We ran PBEsol+D3 on CaCdF₄ (Pmmn) and found that its modulus of rigidity (Hill average) is 34.78 GPa, its VRH-averaged elastic modulus E is 92.97 GPa, its Hill-averaged Poisson ratio is 0.337, its speed of sound (longitudinal, polycrystalline) is 5.421 km s⁻¹ and its transverse acoustic velocity v_T in polycrystalline form is 2.690 km s⁻¹.
We ran revPBE on alpha-quartz germanium dioxide (P3₂21) (remark: doubtful: it includes the strain energy of another functional's geometry) and found that its formation energy from the elements is -1.45 eV/atom. Experiment gives GeO2 (P3221) a formation enthalpy of -132.6 kcal/mol (hexagonal).
We ran PBE+D3 on Na3As-type sodium antimonide (0001) (thickness t = 4.8 Å) and found that its ionization potential is 2.27 eV. Measurements on Na3Sb (P63/mmc) find an ionisation energy of 3.1 eV (film, photoelectric threshold energy, photoemission threshold).
We ran SevenNet-0 (machine-learned potential) on the Mn_{Ti} defect in TiNbCN (R3m) (1 out of 7) and found that its energy of substitution is 3.07 eV.
We ran DFT-HSE06 on ordered Ba₀.₅Sr₀.₅Hf₀.₅Ti₀.₅O₃ (Pmmm) (remark: doubtful: it includes the strain energy of another functional's geometry) and found that its ΔE_mix vs. P4/mmm BaSrTi₂O₆ and P4/mmm BaSrHf₂O₆ is 11.94 meV atom⁻¹.
We ran DFT-PBEsol on ordered LiAgCl₁.₅Br₀.₅ (R3m) and found that its bulk modulus is 41 GPa.
When Li substituting for Ag (next to 4 Ag and 8 In) in Ag3In2Sn (P4/mmm) (16.7% Li) is calculated with DFT-PBEsol, the N(E) within ~0.4 eV of E_F is 0.322 states/eV per atom.
When wurtzite aluminum nitride (101̄0) (P6₃mc) (thickness t = 10.8 Å) is calculated with DFT (LDA), the calculated smallest direct gap is 2.771 eV. Experiment gives bulk AlN (P63mc) a band gap of 6.02 eV (298 K, direct).
We ran PW91 on TiGeO₄ (0 1 0) (Cmmm) (thickness t = 6.4 Å) and found that its ionization potential is 7.87 eV.
When the Va_{As} (q = 0) defect (next to 3 Al and 1 In) in InGaAlAs₃ (P3m1) (24-atom supercell, elemental reference states) is calculated with DFT-r2SCAN, the formation energy E_f is 3.80 eV.
When VTaC₂ (101̄0) (R3̄m) (thickness t = 4.4 Å) is calculated with MACE-MPA-0 (machine-learned potential), the surface energy γ is 3.03 J m-2.
We ran PW91 on LiVO2 (R-3m) and found that its N(E) within ~0.2 eV of E_F is 0.537 states/eV per atom and its Fermi-surface average of v_F is 2.854 10⁵ m/s.
When a neutral H interstitial in Nb2CAs MAX phase (P63/mmc) (32-atom cell, from the pure elements) is calculated with MACE-MPA-0 (machine-learned potential), the formation energy E_f is 0.55 eV.
We ran DFT-PBE on the (010) surface of AgCuS (Cmcm) (13.5 Å film) and found that its calculated energy band gap is 0.32 eV. As measured, bulk AgCuS (room-temperature orthorhombic (beta), Cmc21) has a band gap of 0.9 eV (optical diffuse reflectance).
We ran DFT-PBEsol on the As_{S} defect (site 2 of 2) in ordered HgS₀.₈Te₀.₂ (I4̄m2) (doped with 12.5% arsenic) and found that its calculated electronic gap between occupied and empty levels is 0.000 eV.
When ordered Ga₀.₅Al₀.₅Sb (112̄0) (R3m) (thickness t = 8.7 Å) is calculated with DFT-PBEsol, the calculated energy band gap is 0.58 eV.